Computed values

1. Na6Si2O7 (No. 12): r²SCAN energy of formation -2.30 eV/atom; vs lab value: Na6Si2O7 (phase not stated): formation enthalpy = -3583 kJ/mol (298 K)
2. PbSiP2 (P3m1): GGA-PBEsol theoretical smallest direct gap 0.874 eV
3. MnB4 (No. 58), +0.75% uniaxial strain parallel to [001]: PBEsol+DMFT largest lasting moment of a d shell in the paramagnet 0.440 μB, largest instantaneous moment of a d shell 1.791 μB, mass enhancement of the quasiparticles 1.896
4. ordered In0.75Ga0.25As (No. 139), (001) in-plane biaxial strain of +1.6%, no out-of-plane cell relaxation: r²SCAN density of states within about 0.2 eV of the Fermi level 0.558 states/eV per atom, energy relative to the unstrained cell 6.107 meV/atom, mean in-plane stress, positive in tension 2.660 GPa
5. TiTa2Mo (No. 225): HSE (remark: doubtful: it includes the strain energy of another functional's geometry) energy of formation -0.02 eV/atom
6. Rb2MgMnF6 (No. 123), biaxially strained by +1% in the (001) plane: PBEsol+U (remark: not the ground state) largest spin moment on one atom 4.685 μB
7. NiAs-type BaO (No. 194), (11-20) in-plane biaxial strain of -2.4%, no out-of-plane cell relaxation: revM06 onset of strong absorption (10 per μm) 6.374 eV, reflectance at 589 nm 10.01 %, refractive index at 589 nm 1.926, extinction coefficient at 589 nm 0.000, refractive index at 193 nm 2.349, extinction coefficient at 193 nm 0.155; vs lab value: unstrained BaO (rock salt, Fm-3m): refractive index = 1.93
8. 75R-SiC (R3m): GFN1-xTB (tight binding) volume 11.3 Å³/atom; vs lab value: volume = 10.34 Å³/atom (diffraction)
9. Pt5Pd3 (R-3m): BEEF-vdW theoretical band gap 0.00 eV
10. Co3Ga (No. 221), biaxially strained by -1% in the (001) plane: GGA-PBEsol density 9.307 g/cm³, mean distance to the nearest neighbour 2.474 Å, shortest distance from Ga to its first shell of neighbours 2.474 Å, longest distance from Ga to its first shell of neighbours 2.508 Å, strain normal to the (001) plane 1.672 %
11. TiNbC (No. 164), P-3m1 chemical order, 25% hetero-pairs: HSE theoretical band gap 0.00 eV
12. SrPdFeBi2 (No. 22): PBEsol+DMFT largest lasting moment of a d shell in the paramagnet 2.369 μB, largest instantaneous moment of a d shell 2.588 μB
13. CaMgSn2O6 (No. 31): GGA-PBEsol mean electron mass 0.32 m_e
14. Hg2Zn5Te7 (No. 119): HSE energy of formation -0.52 eV/atom
15. Sc4CuSeS2 (No. 10): MACE-MPA-0 (machine-learned potential) shear modulus (Hill average) 47.33 GPa, Young's modulus (Hill average) 120.2 GPa, Poisson's ratio (Hill average) 0.270, longitudinal speed of sound in a polycrystal 5.900 km/s, transverse speed of sound in a polycrystal 3.313 km/s, elastic Debye temperature 414.2 K
16. CoNi3Cu2 (No. 156), [11-20] axis strained by +2.4%, remaining dimensions unchanged: GGA-PBEsol mean distance to the nearest neighbour 2.454 Å, shortest distance from Co to its first shell of neighbours 2.433 Å, longest distance from Co to its first shell of neighbours 2.525 Å